FeIr3 (P4/mmm), +2.25% biaxial strain in the (001) plane; vdW-DF-C09; total magnetic moment per atom 0.00 μ_B/atom
RuTiAl (I4mm); HSE06; total magnetic moment per atom 0.33 μ_B/atom
SrCo2As2 (I4/mmm); HSE06 (remark: doubtful: it relaxed to a cell whose proportions differ from the given one's by over 8%); total magnetic moment per atom 0.39 μ_B/atom
Ru2Cu2Co (No. 71), same cell size and shape as Ru2Rh2Co; HSE06; total magnetic moment per atom 1.20 μ_B/atom
Cu2Co2PtNi (P4/mmm); HLE17; total magnetic moment per atom 0.65 μ_B/atom
MnGaGe (No. 129), under uniaxial strain of -0.8% in the [100] direction; LDA+SOC; total magnetic moment per atom 0.67 μ_B/atom [lab value: unstrained MnGaGe (Cu2Sb type, P4/nmm): saturation moment per atom 0.553 μB]
Fe3GaSi2 (No. 191); AM05; total magnetic moment per atom 0.00 μ_B/atom
Co2GaBiO6 (No. 146); rSCAN (remark: not the ground state); total magnetic moment per atom 0.36 μ_B/atom
NbCo2Zn (No. 225), +1.2% equibiaxial strain in (001); optB88-vdW; total magnetic moment per atom 0.23 μ_B/atom
Rh3Cu2In (P4/mmm); HSE06; total magnetic moment per atom 0.35 μ_B/atom
AlCoRhNi (No. 47); HISS; total magnetic moment per atom 0.73 μ_B/atom
L10 CoFe; PBEsol+SOC; total magnetic moment per atom 0.19 μ_B/atom [lab value: CoFe (phase not stated): saturation moment per atom 2.4 μB (293 K)]
MoFe2Rh (I4/mmm); PBEsol; total magnetic moment per atom 0.25 μ_B/atom
Ti2VCN2 (No. 8); BLYP; total magnetic moment per atom 0.00 μ_B/atom
L12 FePd3; vdW-DF-cx; total magnetic moment per atom 1.07 μ_B/atom [lab value: saturation moment per atom 0.975 μB (Cu3Au type (L1_2))]
MnZnSn (No. 129), same cell size and shape as MnZnGe; PBEsol; total magnetic moment per atom 0.65 μ_B/atom
Co7Ga (No. 225); HSE06; total magnetic moment per atom 1.52 μ_B/atom
MoNiAl (No. 187); HSE06 (remark: doubtful); total magnetic moment per atom 0.51 μ_B/atom
FeIr3Rh (No. 8); LDA (remark: not the ground state); total magnetic moment per atom 0.50 μ_B/atom
L10 CoPt; r2SCAN+SOC; total magnetic moment per atom 1.21 μ_B/atom [lab value: net moment 1.2 μB/atom]
Mn2RhB2 (No. 65); LDA; total magnetic moment per atom 1.01 μ_B/atom
Mn2Ge (No. 194), +0.5% equibiaxial strain in (0001); WC; total magnetic moment per atom 1.78 μ_B/atom
Ba2CrSbSO5 (No. 107); PBEsol; total magnetic moment per atom 0.30 μ_B/atom
full-Heusler MnCo2Al, -1.2% equibiaxial strain in (111); PBEsol; total magnetic moment per atom 1.00 μ_B/atom [lab value: unstrained MnCo2Al (Fm-3m): saturation moment per atom 1.01 μB (bulk)]